First-principles data

Q: What does r2SCAN give for Y5LiIn4 [P4/mmm] (at 1 GPa)?
A: The D(E) averaged from about 0.2 eV below to about 0.2 eV above EF is 0.621 states/eV per atom.

Task: estimate the HSE06 result for alpha-molybdenum monoboride.
Answer: D(E) averaged from about 0.2 eV below to about 0.2 eV above EF 0.270 states/eV per atom

Q: What does SCAN give for Rb3S4Ta [I-43m] (on the lattice of Rb3TaSe4)?
A: The computed direct band gap is 2.996 eV.

Task: estimate the PBEsol+DMFT result for FeGePb [Ima2].
Answer: largest local d moment surviving at long times in the paramagnet 1.365 Bohr magnetons, highest instantaneous on-site magnetic moment of the d electrons 2.111 Bohr magnetons and quasiparticle mass enhancement factor m*/mb 3.558

Q: What does r2SCAN give for 4H-ZnS [P63mc] (-1% uniaxial strain along [1-100])?
A: The mean atomic volume is 19.5 Å3/atom.
In the lab, unstrained ZnS (4-layer polytype, P63mc) shows a volume of 19.81 Å³/atom (diffraction).

Q: What does r2SCAN+rVV10 give for Br4GeMn [C2/m]?
A: The heat of formation is -1.10 eV atom⁻¹.

Q: What does HSEsol give for CuIn2MnPt2Ti2 [P-4m2] (remark: doubtful: the cell isn't fully relaxed)?
A: The computed energy band gap is 0.00 eV.

Task: estimate the r2SCAN result for Al3MgSr2 [Cm].
Answer: Al-site bond length averaged over the 10 nearest neighbours 3.238 angstrom

Task: estimate the HSE03 result for FeO6Sc3 [R-3] (remark: not the ground state).
Answer: magnetization M 0.50 μ_B/atom

Task: estimate the r2SCAN result for Rh5Sn3 [Cmmm].
Answer: longest center-to-vertex distance in the Rh coordination polyhedron 3.175 angstrom

Q: What does PBEsol give for Ge4IrNiZr2 [Pm] (-1.5% uniaxial strain along [001])?
A: The mean atomic volume is 16.8 Å3/atom.

Q: What does PBEsol give for strontium molybdenum trioxide [Imma]?
A: The longest center-to-vertex distance in the Mo coordination polyhedron is 1.976 angstrom.